SevenNet-l3i5 (machine-learned potential) gives AuZnAl in #216 a formation energy per atom of -0.3 eV atom⁻¹.

GGA-PBEsol gives 8H-ZnS in #186 (at 8 GPa) a directionally averaged hole effective mass (harmonic mean) of 0.404 m_e. Experimentally, ZnS (phase not stated) at ambient pressure has a hole mass of 0.59 m_e.

PET-OMat-S (machine-learned potential) predicts that Mo₂Ti₂Si₃Ge in #6 (remark: without LO-TO splitting) has an ω_max(Γ) of 414 cm-1.

DFT-LDA predicts that a 2D form of MoZrS₄ has a work function of 6.1 eV.

GGA-PBEsol gives NiAs₂ in #225 (+1.5% uniaxial strain along [110], other dimensions held) (remark: without LO-TO splitting) an ω_max(Γ) of 176 cm-1.

GGA-PBE predicts that AgAlMo₂O₈ in #3 (-1.5% biaxial strain in the (001) plane) has an atomic volume of 11 A^3/atom.

SevenNet-0 (machine-learned potential) predicts that PbAl₂ZrO₆ in #155 (remark: without LO-TO splitting) has an ω_max(Γ) of 770 cm-1.

GGA-PBEsol gives Li2F in P-3m1 (+1.6% uniaxial strain along [11-20]) an atomic volume of 12 A^3/atom.

PET-OMat-S (machine-learned potential) predicts that FeNiB2 in I-4m2 (+3.6% biaxial strain in the (100) plane) has an atomic volume of 8 A^3/atom.

GGA-PBEsol gives Mg2TlAlCl8 in Cmmm a unit-cell parameter a of 7.865 Å, a unit-cell parameter b of 9.236 Å, a lattice parameter c of 8.508 Å, a mass density of 3.029 g cm⁻³, a mean NN distance of 2.386 Å and a shortest Cl–neighbor distance in the first coordination shell of 2.222 Å.

GGA-PBEsol predicts that TaWAs₂ in #25 (-1.5% uniaxial strain along [001]) has a longest Ta–X distance (X = first-shell neighbor) of 2.581 Å and a mean transverse strain ε_trans of 0.408 %.

DFT-LDA gives Cu₃Se₂Te in #156 (+3% biaxial strain in the (0001) plane) a N(E) within ~0.4 eV of EF of 0.359 states/eV per atom.

HSE gives AgGaSSe in #5 (C2 order) a calculated electronic band gap of 1.6 eV. When AgGaSSe (alloy, I-42d) is measured, the band gap is 2.33 eV (nanostructure, UV-vis absorption edge extrapolation).

GGA-PBEsol predicts that Sc₅Sn₃ in #193 has an atomic volume of 23 A^3/atom. When it is measured, the volume is 22.85 Å³/atom (diffraction).

GW (G0W0 from PBE) gives TaSbO5 in Pm a calculated smallest direct gap of 3.748 eV.

GGA-PBE predicts that Pd₃Cd₃Al₂ in #25 has a N(E) within ~0.2 eV of EF of 0.337 states/eV per atom.

GGA-PBEsol predicts that NaMgAs in #129 has a Voigt–Reuss–Hill shear modulus of 21.20 GPa, a VRH Young's modulus of 53.03 GPa, a stiffness matrix element C11 of 79.36 GPa, a stiffness matrix element C12 of 6.61 GPa and a stiffness matrix element C13 of 20.13 GPa.

DFT-LDA gives η2-AlCu in C2/m a N(E) within ~0.2 eV of EF of 0.203 states/eV per atom.

GGA-PBEsol gives Ta₅Ge₃ in #140 (-0.5% biaxial strain in the (001) plane) a N(E) within ~0.4 eV of EF of 0.377 states/eV per atom.

WC gives antiperovskite Co₃SnC (spins ferromagnetic) a net spin moment of 0.3 μB/atom.

HSE predicts that SnSi₄C₅ in #119 (+5.4% shear strain between [100] and [001]) has a calculated smallest direct gap of 2.057 eV.

PET-OMat-S (machine-learned potential) predicts that In₄Ga₃P₆As in #8 has an atomic volume of 24 A^3/atom.

MACE-MPA-0 (machine-learned potential) predicts that GdGaGe in #187 has a lowest Γ-point phonon frequency excluding acoustic modes (imaginary reported as negative) of -71.36 cm-1.

optB88-vdW predicts that Ti₂PtSe₂Te₄ in #156 (-3% uniaxial strain along [11-20]) has a N(E) within ~0.2 eV of EF of 0.452 states/eV per atom.